Computed values

1. tetragonal ordered Hg0.25Zn0.75Te in No. 121: hybrid DFT (HSE06) calculated lowest direct band-gap energy E_dir 1.502 eV
2. trigonal Pt2Ni3Pb4 in No. 156, -0.75% biaxial strain in the (0001) plane: DFT (PBEsol) density of states within about 0.2 eV of the Fermi energy 0.525 states/eV per atom, strain energy 1.402 meV per atom, mean in-plane normal stress in the tension-positive convention -1.647 GPa
3. triclinic C9H6FeO8 in No. 2: TASK calculated lowest direct band-gap energy E_dir 2.830 eV
4. monoclinic C2H6O6 in No. 14, at 3 GPa: r²SCAN+D3(BJ) mean atomic volume 7.3 Å³/atom [experimental value: C2H6O6 (P21/c) at ambient pressure: volume = 8.73 Å³/atom (100 K, diffraction)]
5. tetragonal Sc2Ru4GaTl in No. 123: DFT (PBEsol) formation energy per atom -0.19 eV/atom
6. tetragonal CoCu5Al in No. 107: GAM density of states within about 0.2 eV of the Fermi energy 0.555 states/eV per atom, spin polarisation of the electronic states near the Fermi level -48.50 %, maximum spin magnetic moment on a single atom 1.821 μ_B
7. HfCo2NiSi5 in P3m1, -0.8% uniaxial strain along [0001]: DFT (PBEsol) density of states within about 0.2 eV of the Fermi energy 0.400 states/eV per atom, strain energy 0.469 meV per atom, uniaxial tensile stress (negative in compression) -1.119 GPa
8. C10H12As2O4 in P-1: HSE06+D3(BJ) (remark: doubtful) direction-averaged hole mass mh (harmonic mean) 4.168 mₑ